Computed values

Within MACE-MPA-0 (machine-learned potential), Ti₂Zr₃Si₃ (P6₃/mcm, no. 193) is found to have a formation energy from the elements of -0.85 eV/atom.

Within optB86b-vdW, V₂NbHfO₈ (P2, no. 3) (in the ferromagnetic phase) is found to have a density of states within about 0.4 eV of the Fermi energy of 0.448 states/eV per atom, a spin polarization near the Fermi level of 97.21 % and a maximum local spin moment of 1.491 Bohr magnetons.

Within PBEsol, Co₈WNbTi₂ (Pmm2, no. 25) (+2% biaxial (010) strain at constant perpendicular cell length) (remark: doubtful) is found to have a net magnetic moment μ of 0.27 μB/atom.

δ-hafnium nitride (+2.4% biaxial (001) strain at constant perpendicular cell length) was studied in WC, where its density of states within about 0.2 eV of the Fermi energy equals 0.312 states/eV per atom and its mean magnitude of the group velocity on the Fermi surface equals 10.57 10⁵ m/s.

Within LDA, Mg2HgIn2Ga (Pm) is found to have a calculated bandgap of 0.00 eV.

Within HSE06@PBE, a sheet of CdHgBr4 (+0.8% uniaxial strain in its plane, at right angles to a shortest lattice vector) is found to have a conduction band minimum below the vacuum level of 4.62 eV.

Na₅Cl₄I (P4/mmm, no. 123) was studied in HSE03, where its calculated Eg^dir equals 3.611 eV.

GaAlNP (Pmc21) (-0.75% biaxial strain in the (001) plane) was studied in SevenNet-l3i5 (machine-learned potential), where its average volume per atom equals 15.0 Å^3/atom.

Within LDA, ScGe₂InTe₅ (P3m1, no. 156) (remark: doubtful) is found to have a density of states within about 0.2 eV of the Fermi energy of 0.149 states/eV per atom.

Within PBEsol, CrMoC₂ (P6₃/mmc, no. 194) ((0001) plane strained biaxially by -1%) is found to have an average volume per atom of 9.0 Å^3/atom.

MoV₂HfN₄ (P2/m, no. 10) was studied in LDA (remark: doubtful: it includes the strain energy of another functional's geometry), where its formation energy from the elements equals -1.57 eV/atom.

w-indium nitride was studied in r2SCAN, where its average volume per atom equals 15.6 Å^3/atom. When it is measured, the volume is 15.39 Å³/atom (diffraction).